At the PBEsol level, N4 Ti3 (#62) shows a G$_H$ of 72.00 GPa, a modulus of elasticity (Hill average) of 196.1 GPa, a Poisson's ratio (Voigt–Reuss–Hill average) of 0.362, a longitudinal wave velocity of the polycrystalline aggregate of 8.271 km s⁻¹, a polycrystalline transverse sound velocity of 3.852 km s⁻¹ and a Θ$_D$ (elastic) of 604.3 K.
At the Stillinger-Weber (force field) level, ordered Cd$_{0.6}$Hg$_{0.4}$S$_{0.6}$Se$_{0.4}$ (#5) shows a G$_H$ of 30.26 GPa, a modulus of elasticity (Hill average) of 77.66 GPa, a Poisson's ratio (Voigt–Reuss–Hill average) of 0.283, a longitudinal wave velocity of the polycrystalline aggregate of 3.977 km s⁻¹, a polycrystalline transverse sound velocity of 2.188 km s⁻¹ and a Θ$_D$ (elastic) of 244.8 K.
According to PET-OMat-S (machine-learned potential), ordered FeSi$_{1.5}$Ge$_{2.5}$As$_{1.5}$P$_{2.5}$ (#1) has a G$_H$ of 67.54 GPa, a modulus of elasticity (Hill average) of 161.6 GPa, a highest Γ-point phonon frequency of the simulation cell of 430.4 1/cm, an alloy formation enthalpy from the P1 parent compounds Fe$_2$Si$_8$As$_3$P$_5$ and Fe$_2$Ge$_8$As$_3$P$_5$ of 13.43 meV/atom, a Poisson's ratio (Voigt–Reuss–Hill average) of 0.196 and a longitudinal wave velocity of the polycrystalline aggregate of 6.072 km s⁻¹.
At the PET-OMat-S (machine-learned potential) level, Ag1 K1 Mg1 Se2 (#13) shows a G$_H$ of 4.98 GPa, a modulus of elasticity (Hill average) of 13.51 GPa, a highest Γ-point phonon frequency of the simulation cell of 314.0 1/cm, a Poisson's ratio (Voigt–Reuss–Hill average) of 0.355, a longitudinal wave velocity of the polycrystalline aggregate of 2.430 km s⁻¹ and a polycrystalline transverse sound velocity of 1.151 km s⁻¹.
According to PET-OMat-S (machine-learned potential), Fe1 Mn4 Ni4 Pt1 (#99) (remark: doubtful: it relaxed to a cell whose proportions differ from the given one's by over 8%) has a G$_H$ of 38.06 GPa, a modulus of elasticity (Hill average) of 105.4 GPa, an elastic stiffness coefficient c$_{11}$ of 181.6 GPa, an elastic stiffness coefficient c$_{12}$ of 121.6 GPa, an elastic stiffness coefficient c$_{13}$ of 151.6 GPa and an elastic stiffness coefficient c$_{33}$ of 158.6 GPa.
According to PET-OMat-S (machine-learned potential), Cu5 Ir1 Zr6 (#65) has a G$_H$ of 30.21 GPa, a modulus of elasticity (Hill average) of 83.87 GPa, a Poisson's ratio (Voigt–Reuss–Hill average) of 0.388, a longitudinal wave velocity of the polycrystalline aggregate of 4.448 km s⁻¹, a polycrystalline transverse sound velocity of 1.903 km s⁻¹ and a Θ$_D$ (elastic) of 246.5 K.
According to PET-OMAD-S (machine-learned potential), Ir2 Rh3 (#11) has a G$_H$ of 209.6 GPa, a modulus of elasticity (Hill average) of 515.5 GPa, a Poisson's ratio (Voigt–Reuss–Hill average) of 0.230, a longitudinal wave velocity of the polycrystalline aggregate of 5.965 km s⁻¹, a polycrystalline transverse sound velocity of 3.532 km s⁻¹ and a Θ$_D$ (elastic) of 486.7 K.
According to PBEsol, CsInBiH (P3m1) has a G$_H$ of 11.28 GPa, a modulus of elasticity (Hill average) of 28.59 GPa, an elastic stiffness coefficient c$_{11}$ of 49.58 GPa, an elastic stiffness coefficient c$_{12}$ of 18.22 GPa, an elastic stiffness coefficient c$_{13}$ of 11.42 GPa and an elastic stiffness coefficient c$_{33}$ of 21.49 GPa.
At the SevenNet-0 (machine-learned potential) level, Na3 S4 Ta1 (#121) shows a G$_H$ of 5.30 GPa, a modulus of elasticity (Hill average) of 14.73 GPa, an elastic stiffness coefficient c$_{11}$ of 27.17 GPa, an elastic stiffness coefficient c$_{12}$ of 17.77 GPa, an elastic stiffness coefficient c$_{13}$ of 19.75 GPa and an elastic stiffness coefficient c$_{33}$ of 32.31 GPa.
At the SevenNet-l3i5 (machine-learned potential) level, O8 Sr1 V3 (#12) shows a G$_H$ of 27.40 GPa, a modulus of elasticity (Hill average) of 69.88 GPa, a Poisson's ratio (Voigt–Reuss–Hill average) of 0.275, a longitudinal wave velocity of the polycrystalline aggregate of 5.107 km s⁻¹, a polycrystalline transverse sound velocity of 2.844 km s⁻¹ and a Θ$_D$ (elastic) of 381.9 K.
According to MACE-MPA-0 (machine-learned potential), Hf3 Mn1 Sc3 Te2 (#189) has a G$_H$ of 34.29 GPa, a modulus of elasticity (Hill average) of 87.47 GPa, an elastic stiffness coefficient c$_{11}$ of 104.0 GPa, an elastic stiffness coefficient c$_{12}$ of 51.27 GPa, an elastic stiffness coefficient c$_{13}$ of 42.13 GPa and an elastic stiffness coefficient c$_{33}$ of 106.1 GPa.
At the PET-OMat-S (machine-learned potential) level, Hf4RhPd (Cmmm) shows a G$_H$ of 51.49 GPa, a modulus of elasticity (Hill average) of 137.8 GPa, a Poisson's ratio (Voigt–Reuss–Hill average) of 0.338, a longitudinal wave velocity of the polycrystalline aggregate of 3.974 km s⁻¹, a polycrystalline transverse sound velocity of 1.964 km s⁻¹ and a Θ$_D$ (elastic) of 245.4 K.
At the EAM (force field) level, Pt5Al (C2/m) shows a G$_H$ of 60.42 GPa, a modulus of elasticity (Hill average) of 167.8 GPa, a Poisson's ratio (Voigt–Reuss–Hill average) of 0.389, a longitudinal wave velocity of the polycrystalline aggregate of 4.244 km s⁻¹, a polycrystalline transverse sound velocity of 1.811 km s⁻¹ and a Θ$_D$ (elastic) of 246.8 K.
At the PET-OMat-S (machine-learned potential) level, Co2Ni2Cu (P-3m1) shows a G$_H$ of 86.10 GPa, a modulus of elasticity (Hill average) of 221.6 GPa, an elastic stiffness coefficient c$_{11}$ of 307.1 GPa, an elastic stiffness coefficient c$_{12}$ of 118.9 GPa, an elastic stiffness coefficient c$_{13}$ of 92.74 GPa and an elastic stiffness coefficient c$_{33}$ of 335.2 GPa.
According to PET-OMat-S (machine-learned potential), Bi1 Cs1 S1 Te1 (#160) has a G$_H$ of 14.61 GPa, a modulus of elasticity (Hill average) of 37.25 GPa, an elastic stiffness coefficient c$_{11}$ of 47.83 GPa, an elastic stiffness coefficient c$_{12}$ of 14.37 GPa, an elastic stiffness coefficient c$_{13}$ of 18.71 GPa and an elastic stiffness coefficient c$_{33}$ of 48.92 GPa.
According to EAM (force field), Ag1 Cu3 (#129) has a G$_H$ of 46.31 GPa, a modulus of elasticity (Hill average) of 125.1 GPa, an elastic stiffness coefficient c$_{11}$ of 227.6 GPa, an elastic stiffness coefficient c$_{12}$ of 85.72 GPa, an elastic stiffness coefficient c$_{13}$ of 123.7 GPa and an elastic stiffness coefficient c$_{33}$ of 149.6 GPa.
At the PET-OMat-S (machine-learned potential) level, Mn4Al4Si3Ge (I4mm) shows a G$_H$ of 66.25 GPa, a modulus of elasticity (Hill average) of 170.7 GPa, a highest Γ-point phonon frequency of the simulation cell of 400.7 1/cm, an alloy formation enthalpy from the P4/nmm parent compounds MnAlGe and MnAlSi of 3.875 meV/atom, a Poisson's ratio (Voigt–Reuss–Hill average) of 0.288 and a longitudinal wave velocity of the polycrystalline aggregate of 6.853 km s⁻¹.
At the MACE-MPA-0 (machine-learned potential) level, Mn4 Pb3 Sc4 Si1 (#107) shows a G$_H$ of 25.69 GPa, a modulus of elasticity (Hill average) of 68.39 GPa, a highest Γ-point phonon frequency of the simulation cell of 349.6 1/cm, an alloy formation enthalpy from the P4/nmm parent compounds ScMnPb and ScMnSi of 34.48 meV/atom, a Poisson's ratio (Voigt–Reuss–Hill average) of 0.331 and a longitudinal wave velocity of the polycrystalline aggregate of 3.722 km s⁻¹.
At the MACE-MPA-0 (machine-learned potential) level, Co4 Hf3 Si4 (#71) shows a G$_H$ of 109.1 GPa, a modulus of elasticity (Hill average) of 276.8 GPa, a Poisson's ratio (Voigt–Reuss–Hill average) of 0.269, a longitudinal wave velocity of the polycrystalline aggregate of 6.012 km s⁻¹, a polycrystalline transverse sound velocity of 3.381 km s⁻¹ and a Θ$_D$ (elastic) of 465.0 K.
According to PET-OMat-S (machine-learned potential), TiMn2Sb (Fm-3m) has a G$_H$ of 87.22 GPa, a modulus of elasticity (Hill average) of 224.8 GPa, an elastic stiffness coefficient c$_{11}$ of 262.5 GPa, an elastic stiffness coefficient c$_{12}$ of 135.2 GPa, an elastic stiffness coefficient c$_{44}$ of 107.7 GPa and a Poisson's ratio (Voigt–Reuss–Hill average) of 0.289.
At the rigid-ion Morse (force field) level, Ca2 Ge3 O8 (#12) shows a G$_H$ of 58.36 GPa, a modulus of elasticity (Hill average) of 154.9 GPa, a Poisson's ratio (Voigt–Reuss–Hill average) of 0.327, a longitudinal wave velocity of the polycrystalline aggregate of 7.021 km s⁻¹, a polycrystalline transverse sound velocity of 3.562 km s⁻¹ and a Θ$_D$ (elastic) of 521.7 K.
According to MACE-MPA-0 (machine-learned potential), zinc-blende MnTe has a G$_H$ of 11.73 GPa, a modulus of elasticity (Hill average) of 31.86 GPa, an elastic stiffness coefficient c$_{11}$ of 47.02 GPa, an elastic stiffness coefficient c$_{12}$ of 32.64 GPa, an elastic stiffness coefficient c$_{44}$ of 16.28 GPa and a Poisson's ratio (Voigt–Reuss–Hill average) of 0.358. Experiment gives MnTe (F-43m) a Young's modulus of 34 GPa (film, nanoindentation on the), a C11 of 50 GPa (film, Brillouin light scattering), a C12 of 31 GPa (film, Brillouin light scattering) and a C44 of 14.7 GPa (film, Brillouin light scattering).
At the PET-OMat-S (machine-learned potential) level, Cu2 Hf1 Se2 Te1 (#12) shows a G$_H$ of 20.36 GPa, a modulus of elasticity (Hill average) of 52.16 GPa, a Poisson's ratio (Voigt–Reuss–Hill average) of 0.281, a longitudinal wave velocity of the polycrystalline aggregate of 3.097 km s⁻¹, a polycrystalline transverse sound velocity of 1.709 km s⁻¹ and a Θ$_D$ (elastic) of 198.0 K.
At the MACE-MPA-0 (machine-learned potential) level, normal spinel MnGa$_2$O$_4$ (remark: not the ground state) shows a G$_H$ of 56.51 GPa, a modulus of elasticity (Hill average) of 151.7 GPa, an elastic stiffness coefficient c$_{11}$ of 202.0 GPa, an elastic stiffness coefficient c$_{12}$ of 139.9 GPa, an elastic stiffness coefficient c$_{44}$ of 84.37 GPa and a highest Γ-point phonon frequency of the simulation cell of 651.5 1/cm.